DFT results

According to HSE06, Ga2O6Sr3 (P21/c) has a magnetic moment of 0.00 μB/atom. According to r2SCAN, Al3Cr4GaMg4S16 (P2/m) has a magnetic moment of 0.00 μB/atom. At the r2SCAN level, BaO4RuSr (I4mm) (remark: the magnetic order is undecided) shows a largest atomic moment of 1.10 μB, a magnetisation of 0.23 T, a size of the spin polarisation at Fermi level of 95 % and a lead of parallel spins over the best other order of 2 meV per magnetic atom. At the optB86b-vdW level, Ba4Cu (Cmce) shows a formation energy of 0.01 eV/atom. At the r2SCAN+rVV10 level, InSe3Sn (P-31m) shows a formation energy of -0.48 eV/atom. According to r2SCAN, the B interstitial in BaCu10P4 (C2/m) has a binding energy of one added B atom of -1.42 eV, a volume that one added B atom takes up of 17.9 Å³ and a change of the cell's net moment with one B atom added of 0.00 μB. At the rev-vdW-DF2 level, O2SnSr (Pmmn) shows a density of 4.73 g/cm³ and an energy above competing phases of 108 meV/atom. In the lab, CeO6Ti2 (C2/c) shows a volume of 12.28 Å³/atom (diffraction). At the r2SCAN level, CeO6Ti2 (C2/c) shows a volume of 11.8 Å³/atom. At the G0W0 with the Bethe-Salpeter equation (from r2SCAN) level, F2O3Te2 (P-1) shows an energy of the lowest direct exciton by G0W0 and the Bethe-Salpeter equation of 4.86 eV and a calculated binding energy of the exciton that the optical gap counts of 0.68 eV. At the HSE06 level, Rb2CdSiSe4 (I-42m) shows a calculated least direct gap of 3.37 eV and a calculated band gap with spin-orbit coupling of 3.24 eV. At the r2SCAN level, Ga3AlN4 (Pm) shows a shear modulus of 118 GPa and a Young's modulus of 296 GPa. At the r2SCAN level, Ca3CuPd (P21/m) shows a shear modulus of 15 GPa and a Young's modulus of 39 GPa. At the r2SCAN+rVV10 level, a (11-1) slab of Ag2GeHgSeTe3 (Cm) shows a surface energy of 0.38 J/m2. According to r2SCAN, a (301) slab of Ga2MgZr2 (P4/mbm) has a surface energy of 1.82 J/m2. According to r2SCAN, the (0001) surface of Ca2Hg7 (P-3m1) has an adsorption energy of whole CO2 in r2SCAN of -0.08 eV. According to RPBE, a (110) slab of B1 PbSe (remark: on (110), C next to Se, O to Pb) has a barrier to splitting gaseous CO2 in RPBE of 2.327 eV, an energy of CO2's fragments side by side in RPBE of 1.88 eV and a transition-state energy for splitting CO2 in RPBE of 2.33 eV. At the r2SCAN level, a (10-14) slab of GaRh3Sc2 (P-3m1) (remark: on (10−14), next to Rh and Sc) shows an energy of CH4's fragments side by side in r2SCAN of -0.79 eV. According to r2SCAN, OScSn (P4/nmm) has a volume of 17.5 Å³/atom. According to r2SCAN, a (100) slab of Ca2GaN4P (I-4) has a surface energy of 1.61 J/m2. At the r2SCAN+rVV10 level, Sc3Mg3In2 (R3m) shows a bulk modulus of 61 GPa. According to r2SCAN, In23OsSc8 (P4/mmm) has a bulk modulus of 71 GPa. At the r2SCAN level, calcite-type AlBO3 (R-3c) shows an electronic permittivity by r2SCAN of 3.04. At the r2SCAN level, Cl2Hg2O2Sr (P21/c) shows a shear modulus of 19 GPa and a Young's modulus of 50 GPa. At the r2SCAN+rVV10 level, ZnHfN2 (P3m1) shows a formation energy of -1.23 eV/atom. According to r2SCAN, CSc2Sn MAX phase has a density of 5.02 g/cm³, an energy above competing phases of -38 meV/atom, a cohesive energy of 5.52 eV/atom and a states at Fermi level of 0.41 per eV per atom. According to r2SCAN, the (01-18) surface of Li2CuIn2 (R-3m) has a work function of 3.62 eV. At the r2SCAN level, Ga2PSb (P-4m2) shows a density of 4.99 g/cm³, an energy above competing phases of 78 meV/atom and a cohesive energy of 3.20 eV/atom. According to r2SCAN, Hf3O8Sn (I-42m) has a formation energy of -3.25 eV/atom. At the r2SCAN level, Ag11Sr (I41/amd) shows a volume of 19.8 Å³/atom. At the r2SCAN level, a (103) slab of CdMg2O4Zn (I-42m) shows a surface energy of 1.51 J/m2. When Bi2Ge2Te5 (P-3m1) is measured, the density is 7.28 g/cm³ (trigonal, 87 K, calculated from lattice parameters). According to r2SCAN+D4, hexagonal Bi2Ge2Te5 (P-3m1) has a density of 7.08 g/cm³ and an energy above competing phases of 43 meV/atom. At the r2SCAN level, S4Tm3 (Cmmm) shows a volume of 22.7 Å³/atom.